Task: estimate the PBEsol result for MnLiSb2 (No. 129).
Answer: density 6.004 g/cm³, mean distance to the nearest neighbour 2.812 Å, lattice constant a 4.167 Å, lattice constant c 9.728 Å and mean distance from the Li site to its 12 nearest neighbours 3.143 Å

Task: estimate the r2SCAN result for PtNi2Co (No. 10) (using the CoNi2Cu cell parameters).
Answer: density of states within about 0.2 eV of the Fermi level 0.901 states/eV per atom, mean Fermi velocity 3.451 10⁵ m/s, spin polarisation near the Fermi level -67.51 % and largest spin moment on one atom 1.834 μB

In the lab, CuTi (P4/nmm) shows a = 3.11, c = 5.89 Å (γ, B11). In the lab, CuTi (amorphous) shows a density of 6.25 g/cm³.
Q: What does PBEsol give for B11 CuTi?
A: The lattice constant a is 3.082 Å, the lattice constant c is 5.843 Å, the density is 6.668 g/cm³, the mean distance to the nearest neighbour is 2.569 Å, the shortest distance from Ti to its first shell of neighbours is 2.608 Å and the longest distance from Ti to its first shell of neighbours is 3.125 Å.

In experiments on In2CuLiSe4 (alloy, I-42d), the band gap is 1.5 eV.
Task: estimate the MS2 result for In2CuLiSe4 (No. 82).
Answer: calculated smallest direct gap 0.754 eV

Q: What does PBE0@PBE give for HfSi2N4 (No. 9) (uniaxially strained by -3.6% along [100])?
A: The calculated smallest direct gap is 3.971 eV.

Q: What does Stillinger-Weber (force field) give for ordered Cd0.25Zn0.75S0.75Se0.25 (No. 6) ((001) biaxial strain, ε = +1.5%)?
A: The energy relative to the unstrained cell is 3.945 meV/atom and the mean in-plane stress, positive in tension is 1.919 GPa.

Task: estimate the PBEsol+D3(BJ) result for ordered In0.5Ga0.5As (No. 5) (C2 atomic arrangement) (remark: doubtful: it includes the strain energy of another functional's geometry).
Answer: formation energy -0.16 eV per atom

Task: estimate the Stillinger-Weber (force field) result for CdHg3Te4 (P-4m2) (+3% shear strain between [100] and [001]) (remark: without LO-TO splitting).
Answer: highest zone-center phonon frequency 193 cm⁻¹